Calculated properties

HSE06 predicts that CaSc2ZrO6 (P2_1/c, #14) has a computed band gap of 4.87 eV.
PBE0@PBE gives ordered Al1.5Ga0.5O3 (R3, #146) a computed band gap of 7.36 eV. Experiment gives Al1.5Ga0.5O3 (alloy, R-3c) a band gap of 7.88 eV (film, XPS energy-loss onset).
r2SCAN gives PtRu2GaAl2 (Cmmm, #65) a computed band gap of 0.00 eV.
PET-OMat-S (machine-learned potential) predicts that hexagonal Co2Ge (P63/mmc) has a volume of 11.6 Å³ per atom.